Simulation summary

DFT-LDA gives orthorhombic Ir₄CoCu₄Al₇ (space group Cmm2, no. 35) (-2.25% biaxial strain in the (100) plane, other dimensions held) a computed energy band gap of 0.0 eV.

GGA-PBEsol gives rhombohedral Li₂SnMoO₆ (space group R3, no. 146) (remark: doubtful) an average electron effective mass of 0.92 m₀.

GGA-PBE gives CsPbClI2 (space group Pmmm) (at 4 GPa) an average electron effective mass of 0.32 m₀.

PBE+D3 gives trigonal InGaAlAs₃ (space group P3m1, no. 156) a volume of 25 A^3/atom.

PET-MAD-S 1.6 (machine-learned potential) gives orthorhombic AgAl (space group Pmmn, no. 59) (+2.4% biaxial strain in the (010) plane) a volume of 17 A^3/atom. When unstrained AgAl (R-3m) is measured, the volume is 17.18 Å³/atom (diffraction).

PBEsol+D3 predicts that rhombohedral lithium bismuthate (space group R-3c, no. 167) (-2% biaxial strain in the (0001) plane) has a computed energy band gap of 0.5 eV. Experiment gives unstrained LiBiO3 (Pccn) a band gap of 1.63 eV.

GGA-PBE gives monoclinic ordered In₀.₅Ga₀.₂₅Al₀.₂₅P (space group Cm, no. 8) (on the lattice of In2GaAlAs4) an average electron effective mass of 0.04 m₀.

RPBE predicts that 4H-zinc sulfide (started as P63mc (form 2)) (remark: doubtful: it includes the strain energy of another functional's geometry) has a ΔE relative to P63mc (form 1) of 0.27 meV per atom.

GGA-PBEsol gives Ni3PdSi4 (space group Pm) (-2.4% uniaxial strain along [010]) a maximum first-shell Si–neighbour separation r_max of 2.737 Å and a mean ε_trans of 1.181 %.

PET-MAD-S 1.6 (machine-learned potential) predicts that high-temperature clinoenstatite (MgSiO3) (space group C2/c) (-2% uniaxial strain along [001]) has a volume of 11 A^3/atom. In the lab, unstrained MgSiO3 (Pbca) shows a volume of 10.43 Å³/atom (diffraction).

GFN1-xTB (tight binding) predicts that orthorhombic Al₃PAs₂ (space group Imm2, no. 44) (remark: without LO-TO splitting) has a highest-frequency Γ mode without LO–TO splitting of 404 cm-1.

HSE06@PBE gives a two-dimensional crystal of SnBiSbTe₄ a conduction band minimum below the vacuum level of 4.1 eV.

PET-OMat-S (machine-learned potential) predicts that hexagonal LiRuP (space group P-62m, no. 189) has a lowest Γ-point phonon frequency excluding acoustic modes (imaginary reported as negative) of 160.0 cm-1.

GGA-PBE gives a two-dimensional crystal of Hf₂TiS₃Se₃ (+2% biaxial strain in its plane) a conduction band minimum below the vacuum level of 5.3 eV.

DFT-LDA gives monoclinic MgZn₂O₃ (space group Cm, no. 8) (+2.4% biaxial strain in the (100) plane) a computed energy band gap of 1.4 eV. As measured, MgZn2O3 (alloy, P63mc) has a band gap of 3.99 eV (film, optical transmission).

GGA-PBE gives BaS (space group P63/mmc) (started as wurtzite) a computed energy band gap of 2.5 eV. In experiments on BaS (rock salt, Fm-3m), the band gap is 3.8 eV (indirect).

GGA-PBEsol gives Pb2HfNbO6 (space group R3m) an E_f of -2.3 eV per atom.

SCAN gives hexagonal tungsten phosphide (space group P6₃mc, no. 186) (remark: doubtful: it includes the strain energy of another functional's geometry) an E_f of 0.2 eV per atom.

HSEsol predicts that orthorhombic HfZr₂GeS₈ (space group Pmm2, no. 25) has a computed minimum direct band gap of 0.818 eV.

SevenNet-0+D3(BJ) (machine-learned potential) gives tetragonal ordered Ba₀.₅Ca₀.₅TiO₃ (space group P4mm, no. 99) (remark: without LO-TO splitting) a highest-frequency Γ mode without LO–TO splitting of 806 cm-1.

PBE+D3 predicts that Al3InP4 (space group P-43m) has a hole eff. mass (directional harmonic avg.) of 0.351 m₀.

rSCAN predicts that a two-dimensional crystal of W₃Se₅S (remark: doubtful) has an ionization energy of 5.3 eV.

HSEsol gives a two-dimensional crystal of ordered AsSeBr₀.₂₅Cl₀.₂₅I₀.₅ (+2.25% uniaxial strain along a shortest lattice vector) an ionization energy of 5.9 eV.

r2SCAN meta-GGA gives trigonal Si₂CGe (space group P3m1, no. 156) a N(E) within ~0.2 eV of EF of 0.184 states/eV per atom and an average Fermi velocity of 4.720 10⁵ m/s.